SevenNet-0 (machine-learned potential) run on t-Te (remark: doubtful: it relaxed to a cell whose proportions differ from the given one's by over 8%) finished: mean atomic volume = 33.1 Å3/atom; vs measured: volume = 34.00 Å³/atom (diffraction)